{"compound": "TaVO5", "space_group": "Pnma, No. 62", "method": "r2SCANh", "volume per atom [A^3/atom]": 16.3, "measured": "volume = 16.19 Å³/atom (diffraction)"}
{"compound": "Sr8Ti7O20(O2)2", "space_group": "Cmce, No. 64", "method": "r2SCAN+U", "formation energy [eV atom⁻¹]": -3.22}
{"compound": "KYTiSnO6", "space_group": "P2_1/c, No. 14", "method": "r2SCAN+rVV10", "formation energy [eV atom⁻¹]": -2.93}
{"compound": "NaVN2", "space_group": "R32, No. 155", "method": "r2SCAN", "volume per atom [A^3/atom]": 15.7}
{"compound": "Al3SbBr6", "space_group": "P6_3, No. 173", "method": "r2SCAN+rVV10", "calculated band gap [eV]": 2.73}
{"compound": "AgCu3I4", "space_group": "I-42m", "method": "r2SCAN", "formation energy [eV atom⁻¹]": -0.21}
{"compound": "Cs3KNa8(BO3)4", "space_group": "Pmm2, No. 25", "method": "r2SCAN", "net magnetization [μB/atom]": 0.00}
{"compound": "MnPd4In", "space_group": "P2/m, No. 10", "method": "r2SCAN", "net magnetization [μB/atom]": 0.00}
{"compound": "CsMg4P3", "space_group": "P4/mmm, No. 123", "system": "(001) slab", "method": "r2SCAN", "remark": "may be polar", "specific surface energy [J/m^2]": 0.70}
{"compound": "TaNbO4F2", "space_group": "Pnma", "method": "r2SCAN+rVV10", "calculated smallest valence-to-conduction band separation at the same k-point [eV]": 2.98}
{"compound": "CuVO2(OH)2", "space_group": "C2/c, No. 15", "method": "r2SCAN+rVV10", "net magnetization [μB/atom]": 0.00}
{"compound": "MgCuGa2", "space_group": "Pnma", "method": "r2SCAN", "shear modulus μ [GPa]": 34, "E-modulus [GPa]": 90}
{"compound": "Bi3Te4", "space_group": "R-3m, No. 166", "method": "r2SCAN+rVV10", "exfoliation energy normalised by in-plane area [meV/Å^2]": 20.7, "exfoliation energy E_exf (dispersion term omitted) [meV/Å^2]": 5.3}
{"compound": "ordered Ba1.5Sr0.5Ge", "space_group": "P2_1/m, No. 11", "method": "PBEsol", "density ρ [g/cc]": 4.98, "formation energy with respect to competing phases [meV per atom]": -1, "N(EF) [per eV per atom]": 0.02}
{"compound": "Li2Zr3Ta2C4N2", "space_group": "P-3m1", "method": "r2SCAN", "calculated band gap [eV]": 0.00}
{"compound": "Li2ZrO3", "space_group": "Fddd", "method": "PBE0", "calculated band gap [eV]": 6.72, "measured": "Li2ZrO3 (C2/c): smallest direct gap = 5.5 eV (powder, UV-vis diffuse reflectance)"}